First-principles data

MACE-MPA-0 (machine-learned potential) run on W3Re (P42/mmc) finished: shear modulus (Hill average) = 95.96 GPa, Young's modulus (Hill average) = 262.2 GPa, elastic constant C11 = 487.5 GPa, elastic constant C12 = 202.7 GPa, elastic constant C13 = 246.3 GPa, elastic constant C33 = 610.8 GPa
PET-OMAD-S (machine-learned potential) run on anatase (TiO2), 5 GPa finished: shear modulus (Hill average) = 56.69 GPa, Young's modulus (Hill average) = 155.2 GPa, elastic constant C11 = 399.3 GPa, elastic constant C12 = 148.6 GPa, elastic constant C13 = 155.6 GPa, elastic constant C33 = 189.8 GPa [experimental value: TiO2 (rutile, P42/mnm) at ambient pressure: shear modulus = 108.1 GPa (isotropic polycrystalline average), Young's modulus = 277 GPa]
PET-OMAD-S (machine-learned potential) run on B1 AgBr finished: shear modulus (Hill average) = 9.37 GPa, Young's modulus (Hill average) = 26.48 GPa, elastic constant C11 = 74.31 GPa, elastic constant C12 = 38.92 GPa, elastic constant C44 = 5.94 GPa, highest zone-centre vibration of the computed cell = 134.5 cm⁻¹ [experimental value: shear modulus = 8.8 GPa, Young's modulus = 25.3 GPa, C11 = 56 GPa (single crystal, 298 K), C12 = 32.7 GPa (NaCl type, single crystal, 300 K), C44 = 7.24 GPa (NaCl type, single crystal, 300 K, adiabatic)]
PET-OMat-S (machine-learned potential) run on tetragonal RuPdSi2 (P4/mmm) finished: shear modulus (Hill average) = 39.21 GPa, Young's modulus (Hill average) = 109.9 GPa, elastic constant C11 = 295.0 GPa, elastic constant C12 = 118.0 GPa, elastic constant C13 = 157.4 GPa, elastic constant C33 = 221.9 GPa
PET-OMAD-S (machine-learned potential) run on rutile GeO2 (P42/mnm) finished: shear modulus (Hill average) = 128.0 GPa, Young's modulus (Hill average) = 323.4 GPa, elastic constant C11 = 281.3 GPa, elastic constant C12 = 181.1 GPa, elastic constant C13 = 164.6 GPa, elastic constant C33 = 528.9 GPa [experimental value: shear modulus = 150.8 GPa (rutile structure, 298 K, isotropic average), Young's modulus = 378 GPa (tetragonal, isotropic average), C11 = 337.2 GPa (rutile structure, 298 K), C12 = 188.2 GPa (rutile structure, 298 K), C13 = 187.4 GPa (rutile structure, 298 K), C33 = 599.4 GPa (single crystal, ultrasonics)]
PET-OMAD-S (machine-learned potential) run on Sr3NBi (Pm-3m) finished: shear modulus (Hill average) = 42.71 GPa, Young's modulus (Hill average) = 99.27 GPa, elastic constant C11 = 108.0 GPa, elastic constant C12 = 19.50 GPa, elastic constant C44 = 41.72 GPa, highest zone-centre vibration of the computed cell = 408.6 cm⁻¹
PBEsol run on β-SiC, uniaxial [111] strain of +1.5% finished: shear modulus (Hill average) = 184.7 GPa, Young's modulus (Hill average) = 429.2 GPa, energy relative to the unstrained cell = 3.694 meV/atom, uniaxial stress, positive in tension = 7.809 GPa, Poisson's ratio (Hill average) = 0.162 [experimental value: unstrained SiC (β, F-43m): Poisson's ratio = 0.19; unstrained SiC (β, ZnS type, F-43m): shear modulus = 168 GPa; unstrained SiC (β, cubic, F-43m): Young's modulus = 430 GPa]
PBEsol run on rocksalt BaSe, 1 GPa finished: shear modulus (Hill average) = 24.07 GPa, Young's modulus (Hill average) = 61.23 GPa, elastic constant C11 = 105.9 GPa, elastic constant C12 = 14.16 GPa, elastic constant C44 = 15.16 GPa
PBE run on cubic Rb4Br3F (Pm-3m) finished: shear modulus (Hill average) = 7.08 GPa, Young's modulus (Hill average) = 17.98 GPa, Poisson's ratio (Hill average) = 0.271, longitudinal speed of sound in a polycrystal = 2.678 km/s, transverse speed of sound in a polycrystal = 1.501 km/s, elastic Debye temperature = 145.8 K
PBEsol run on ZnTe (F-43m), +1.5% biaxial strain in the (001) plane finished: shear modulus (Hill average) = 23.92 GPa, Young's modulus (Hill average) = 61.70 GPa, energy relative to the unstrained cell = 1.906 meV/atom, Poisson's ratio (Hill average) = 0.290, longitudinal speed of sound in a polycrystal = 3.773 km/s [experimental value: unstrained ZnTe (F-43m): shear modulus = 23 GPa (polycrystal, 298 K), Young's modulus = 61.1 GPa, Poisson's ratio = 0.3 (isotropic average of measured elastic constants), longitudinal speed of sound = 3.8 km/s (298 K)]
PET-OMAD-S (machine-learned potential) run on tetragonal TiVC2 (P4/mmm) finished: shear modulus (Hill average) = 171.1 GPa, Young's modulus (Hill average) = 419.1 GPa, elastic constant C11 = 478.8 GPa, elastic constant C12 = 176.4 GPa, elastic constant C13 = 102.3 GPa, elastic constant C33 = 561.9 GPa
PET-OMAD-S (machine-learned potential) run on monoclinic AlB3N4 (Cm) finished: shear modulus (Hill average) = 212.7 GPa, Young's modulus (Hill average) = 516.1 GPa, highest zone-centre vibration of the computed cell = 1047 cm⁻¹, energy of mixing from AlN and BN in the P63mc structure = 289.4 meV/atom, Poisson's ratio (Hill average) = 0.213, Vickers hardness (empirical estimate) = 32.12 GPa
PET-OMAD-S (machine-learned potential) run on Heusler ScAg2In finished: shear modulus (Hill average) = 29.75 GPa, Young's modulus (Hill average) = 80.54 GPa, elastic constant C11 = 103.8 GPa, elastic constant C12 = 85.63 GPa, elastic constant C44 = 62.01 GPa, Poisson's ratio (Hill average) = 0.354
PBEsol run on tetragonal SnO2 (I-42d) finished: shear modulus (Hill average) = 5.44 GPa, Young's modulus (Hill average) = 14.33 GPa, elastic constant C11 = 34.61 GPa, elastic constant C12 = 1.66 GPa, elastic constant C13 = 10.60 GPa [experimental value: SnO2 (P42/mnm): shear modulus = 101.7 GPa, Young's modulus = 263 GPa (298 K)]
PBEsol run on trigonal ordered ZnS0.5Se0.5 (P3m1), under biaxial strain of +0.8% in the (0001) plane finished: shear modulus (Hill average) = 30.45 GPa, Young's modulus (Hill average) = 79.54 GPa, elastic constant C11 = 110.5 GPa, elastic constant C12 = 50.83 GPa, elastic constant C13 = 40.13 GPa
PBEsol run on NaCl-type KBr finished: shear modulus (Hill average) = 8.15 GPa, Young's modulus (Hill average) = 20.81 GPa, elastic constant C11 = 36.92 GPa, elastic constant C12 = 4.79 GPa, elastic constant C44 = 4.99 GPa, highest zone-centre vibration of the computed cell = 122.0 cm⁻¹ [experimental value: shear modulus = 7.85 GPa, Young's modulus = 26.9 GPa (cubic, single crystal), C11 = 34.6 GPa (adiabatic), C12 = 5.8 GPa (cubic, single crystal, 298 K), C44 = 5.06 GPa (single crystal, 293 K)]